DFT results

compound & space group & system & method & remark & calculated electronic band gap [eV] & measured \\
\hline
AlGaMgO$_{4}$ & R3m, no. 160 & - & r2SCAN meta-GGA & - & 3.68 & - \\
ZrTiCl$_{8}$ & P2, no. 3 & constrained to the HfZrCl$_{8}$ lattice & GLLB-SC & - & 4.12 & - \\
Mn$_{7}$FeNi$_{8}$ & Fmmm, no. 69 & - & GGA-PBE & - & 0.00 & - \\
TlCuZrN$_{2}$ & P-4m2, no. 115 & constrained to the TlCuTiN$_{2}$ lattice & GGA-PBEsol & doubtful: the gap is so narrow that the bands may be crossed or inverted & 0.04 & - \\
zirconium titanate (ZrTiO$_{4}$) & I-4m2, no. 119 & biaxially strained by -3% in the (001) plane, cell otherwise fixed & GGA-PBEsol & - & 2.47 & unstrained ZrTiO4 (alloy, Pbcn): band gap 3.65 eV (diffuse reflectance at room temperature) \\
Cd$_{2}$SSe & R3m, no. 160 & - & GGA-PBEsol & - & 0.46 & - \\
Au$_{3}$CuSn$_{4}$ & P-3m1, no. 164 & - & GGA-PBE & - & 0.00 & - \\
Ge$_{2}$Sc$_{2}$Te$_{5}$ & P-3m1, no. 164 & - & LAK & - & 0.58 & - \\
lead hafnate (PbHfO$_{3}$) & Pm-3m, no. 221 & constrained to the PbTiO$_{3}$ lattice & GGA-PBEsol & - & 2.38 & unstrained PbHfO3 (perovskite, Pbam): band gap 3.4 eV (optical measurement) \\
MoWO5 & Amm2 & - & HSEsol & - & 0.00 & - \\
AgCu$_{2}$Ga & P4/mmm, no. 123 & biaxially strained by +3% in the (001) plane, cell otherwise fixed & r²SCAN+D4 & - & 0.00 & - \\
Mg2GeSiO6 & Cc & +2.4% uniaxial strain along [010] & HSE06@PBE & - & 5.49 & - \\